Calculated properties

K<sub>2</sub>NaAlF<sub>6</sub> (Fm-3m); PBEsol; a 8.118 angstrom; theoretical density 3.007 g/cm^3; average nearest-neighbor distance ⟨d<sub>NN</sub>⟩ 2.074 angstrom; shortest K–neighbor distance in the first coordination shell 2.878 angstrom; longest K–X distance (X = first-shell neighbor) 2.878 angstrom; vs lab value: a = 8.118 Å (295 K, powder X-ray diffraction), density = 3.002 g/cm³ (elpasolite, calculated from X-ray cell)